## CsPbAsO4 in #62
HSEsol results
calculated least direct gap: 4.99 eV
calculated band gap with spin-orbit coupling: 4.61 eV
density: 6.47 g/cm³
energy above competing phases: 45 meV/atom

## YSBr in #59
HSE06 results
calculated least direct gap: 3.88 eV

## RbAlTiO4 in I-4
r2SCAN results
calculated least direct gap: 5.04 eV

## cryolite-type Na3LuF6
r2SCAN results
calculated least direct gap: 6.34 eV

## iron orthoniobate (FeNbO4) in #12
r²SCAN+U results
calculated least direct gap: 2.36 eV
experiment: FeNbO4 (alloy, Pbcn): band gap = 2.08 eV (photoelectrochemical spectral response)

## LuHfBO5 in #15
PBE results
calculated least direct gap: 4.13 eV

## Cu2SeS4 in #4
r²SCAN+rVV10 results
calculated least direct gap: 1.10 eV

## LiMoS2 in #2
HSE06 results
calculated least direct gap: 1.63 eV

## NpCm2O5 in #166
HSE06 results
calculated least direct gap: 3.13 eV

## LuHSe in #187
HSE06 results
calculated least direct gap: 2.72 eV

## ordered BeSe0.5S0.5 in #122
HSEsol results
calculated least direct gap: 3.52 eV
density: 3.49 g/cm³
energy above competing phases: 9 meV/atom

## Li2PbO2 in #44
r2SCAN results
calculated least direct gap: 2.35 eV

## aluminium fluoride (AlF3) in #140
r2SCAN results
calculated least direct gap: 8.73 eV
experiment: AlF3 (R-3c): band gap = 11.0 eV (approximate value)

## lead(II) selenide (PbSe) in #176
PBE results
calculated least direct gap: 1.21 eV
experiment: PbSe (rocksalt, Fm-3m): smallest direct gap = 0.29 eV (300 K)

## Rb2SiI6 in #128
HSE06 results
calculated least direct gap: 1.12 eV

## sodium beryllium fluoroborate (NaBe2(BO3)F2) in #5
HSE06 results
calculated least direct gap: 7.92 eV

## Na3Mn2Cl8 in #15
HSE06 results
calculated least direct gap: 1.39 eV
density: 2.40 g/cm³

## LiIn2SbTe2 in #119
r2SCAN results
calculated least direct gap: 0.78 eV

## BiAlF6 in #166
r2SCAN results
calculated least direct gap: 5.51 eV

## NaLi8NSe3 in #221
HSE06 results
calculated least direct gap: 3.18 eV

## erbium(III) hydroxide (Er(OH)3) in #176
HSE06 results
remark: 4f levels left out
calculated least direct gap: 5.61 eV

## CsAuO in #62
HSE06 results
calculated least direct gap: 2.50 eV

## KFe4S5 in C2/m
r2SCAN results
calculated least direct gap: 0.88 eV

## Cs2ThO3 in C2/m
HSE06 results
calculated least direct gap: 3.78 eV
calculated band gap with spin-orbit coupling: 3.64 eV